With HSE06 hybrid DFT, we obtain for NbNOF6 (I213) a computed band gap of 5.38 eV.
With r2SCAN meta-GGA, we obtain for Li₃MgNiO₂F₃ (P2/m) a computed band gap of 2.74 eV.
Calculations on Rb11Bi5O12 (Cm) with HSE06 hybrid DFT yield a computed band gap of 1.99 eV.
With HSE06 hybrid DFT, we obtain for Ca₂AgBiTe₄ (Cmmm) a computed band gap of 0.41 eV.
With r2SCAN+rVV10, we obtain for Ca₂YSi₅ (Amm2) a computed band gap of 0.00 eV.
Calculations on ordered Mg₀.₈Cd₀.₂Sb₂ (I4₁) with HSE06 hybrid DFT yield a computed band gap of 1.37 eV.
With HSE06 hybrid DFT, we obtain for Sc₃In₃Te₄I₄ (R3m) a computed band gap of 0.84 eV.
Calculations on AlBO₃ (P6₃22) with DD-r2SCANH yield a computed band gap of 7.49 eV.
Calculations on ordered W₀.₅Mo₀.₅TeSe (P-6m2) with HSE06 hybrid DFT yield a computed band gap of 1.11 eV.
With r2SCAN+rVV10, we obtain for Lu₂AgAsTe₂ (R-3m) a computed band gap of 0.00 eV.
With HSE06 hybrid DFT, we obtain for Hg₃W₄Mo₂Se₁₂ (C2/m) a computed band gap of 0.87 eV.
With r2SCAN+rVV10, we obtain for Li₆Cd₅SnSb₄ (I-4) a computed band gap of 0.00 eV.
With r2SCANh, we obtain for Ag₇HgZrTa₇O₂₄ (R3) a computed band gap of 3.01 eV.
Calculations on Ga₄SnSb₂Te (I-42m) with HSE06 hybrid DFT yield a computed band gap of 0.79 eV.
Calculations on PrNi12B6 (Cmc21) with r2SCAN meta-GGA (remark: 4f levels left out) yield a computed band gap of 0.00 eV.
With r2SCAN meta-GGA, we obtain for BeGe₂O₅ (Pnnm) a computed band gap of 3.84 eV.
With DD-r2SCANH with spin-orbit coupling, we obtain for MgGa2GeN4 (I-42m) a computed band gap of 4.03 eV.
With HSE06 hybrid DFT, we obtain for Zn₃TeO₆ (Ia-3) a computed band gap of 2.84 eV.
Calculations on NaCa₂C₆S₂ (P2₁/m) with r2SCAN meta-GGA yield a computed band gap of 0.00 eV.
Calculations on ZnBe₄Te₅ (I-4m2) with HSE06 hybrid DFT yield a computed band gap of 2.63 eV.
With DD-r2SCANH with spin-orbit coupling, we obtain for ordered AgAlSe₁.₅S₀.₅ (C2) a computed band gap of 2.97 eV.
With HSEsol, we obtain for BaCuBSe₃ (P2₁) a computed band gap of 2.82 eV.
With HSE06 hybrid DFT, we obtain for Si2TeS (P21) a computed band gap of 1.00 eV.
In experiments on CuInSeS (alloy, I-42d), the band gap is 1.2 eV. Calculations on CuInSeS (Pmm2) with HSE06 hybrid DFT yield a computed band gap of 0.89 eV.